Calculated properties

LDA gives SrGe2S3 (P-3m1) a CBM effective mass of 0.23 m0.
LDA gives B2 ruthenium monoaluminide (Pm3̄m, no. 221) an electronic DOS in a window of about ±0.2 eV centered on the Fermi energy of 0.758 states/eV per atom, a mean carrier speed at the Fermi energy of 5.804 10⁵ m/s, an intraband plasma frequency ωp (isotropic average) of 8.006 eV and an orientation-averaged ρλ product of 5.460 10⁻¹⁶ Ω m².
r²SCAN predicts that infinite-layer LaNiO₂ has an electronic DOS in a window of about ±0.2 eV centered on the Fermi energy of 0.125 states/eV per atom, a spin polarization near the Fermi level of 59.88 % and a largest local magnetic moment (spin contribution) of 0.924 Bohr magnetons.
PBEsol predicts that CsTlO₂ (R3̄m, no. 166) ((0001) in-plane biaxial strain of -1.5%) (remark: without LO-TO splitting) has a highest phonon wavenumber at q = 0 (without LO–TO splitting) of 412 cm-1.
vdW-DF3-opt2 predicts that SnTe (P63mc) has a volume per atom of 34.1 A^3/atom. In the lab, SnTe (Fm-3m) shows a volume of 31.55 Å³/atom (diffraction).
RPA@r2SCAN gives Te2AsPCl2 (Pm) a ΔH_mix relative to TeAsCl (P3m1) and TePCl (P3m1) of -19.36 meV atom⁻¹.
PET-OMAD-S+D3(BJ) (machine-learned potential) gives H₃BOF₄ (P1̄, no. 2) (P = 6 GPa) a volume per atom of 7.5 A^3/atom. In experiments on H3BOF4 (P-1) at ambient pressure, the volume is 9.84 Å³/atom (diffraction).
PBEsol predicts that K₂GeBr₄ (C2/m, no. 12) ((001) in-plane biaxial strain of +1%, no out-of-plane cell relaxation) has a calculated direct band gap of 2.442 eV.
AM05 gives aluminum orthovanadate (Cmcm, no. 63) an orientationally averaged effective hole mass (harmonic average) of 1.868 m0.
HISS+SOC predicts that Cs₂PbCl₃I (I4mm, no. 107) has a calculated direct band gap of 2.626 eV.
PBEsol+D3(BJ) gives ordered CsLiMg₀.₅Zn₀.₅S₂ (C222, no. 21) a volume per atom of 22.0 A^3/atom.
LDA gives Ba2PbSrO4 (P4/mmm) a polycrystalline shear modulus in the Voigt-Reuss-Hill approximation of 51.89 GPa, a polycrystalline Young's modulus (Hill) of 133.1 GPa, a highest zone-center phonon frequency of the computed cell of 309.0 cm-1, a νH of 0.282, a longitudinal wave speed cL in a polycrystal of 4.892 km/s and a polycrystalline shear wave velocity of 2.695 km/s.
r2SCAN+SOC gives IrPt₃ (Pmmm, no. 47) an electronic DOS in a window of about ±0.2 eV centered on the Fermi energy of 1.436 states/eV per atom and a mean carrier speed at the Fermi energy of 2.892 10⁵ m/s.
HSE06 predicts that NbCu2 (I4/mmm) has a heat of formation of 0.12 eV per atom.
HSE06 gives Sr₄ZrPb₃O₁₂ (P1̄, no. 2) ((010) in-plane biaxial strain of +0.8%) a calculated energy band gap of 2.21 eV.
v2-sregTM predicts that Nb₃Cu (Cmmm, no. 65) (fixed Nb₃Pd cell) has an electronic DOS in a window of about ±0.2 eV centered on the Fermi energy of 0.877 states/eV per atom and a mean carrier speed at the Fermi energy of 4.071 10⁵ m/s.
PET-MAD-S 1.6 (machine-learned potential) predicts that In₄NP₂As (Pm, no. 6) has a lowest ω_opt(Γ) (< 0 if imaginary) of 52.35 cm-1.
r²SCAN predicts that Ca₂Sn₃PbTe₆ (C2, no. 5) has a calculated energy band gap of 0.92 eV.
HSE06+D3 predicts that Al₂Te₅ (Cmc2₁, no. 36) ((001) in-plane biaxial strain of +2%, no out-of-plane cell relaxation) (remark: without LO-TO splitting) has a highest phonon wavenumber at q = 0 (without LO–TO splitting) of 390 cm-1.
HISS+SOC gives CsZnTlF4 (I4mm) (+3% uniaxial strain along [001]) a calculated direct band gap of 5.739 eV.
HSE06 predicts that table salt ((110) in-plane biaxial strain of +2.4%, no out-of-plane cell relaxation) has a calculated energy band gap of 6.31 eV. When unstrained NaCl (Fm-3m) is measured, the band gap is 8.9 eV.
PBEsol predicts that Lu4S2TeSeH4 (C2/m) (remark: without LO-TO splitting) has a highest phonon wavenumber at q = 0 (without LO–TO splitting) of 1248 cm-1.
r²SCAN predicts that aluminium thiophosphate (I4̄, no. 82) ((001) in-plane biaxial strain of +1%) has an energy relative to the unstrained structure of 0.259 meV atom⁻¹ and a mean biaxial stress (tension positive) of 0.234 GPa.
r²SCAN predicts that tricalcium dinitride (P3̄m1, no. 164) ((101̄0) in-plane biaxial strain of +1.2%) has a calculated energy band gap of 2.20 eV. When unstrained Ca3N2 (α, anti-bixbyite, Ia-3) is measured, the band gap is 1.55 eV.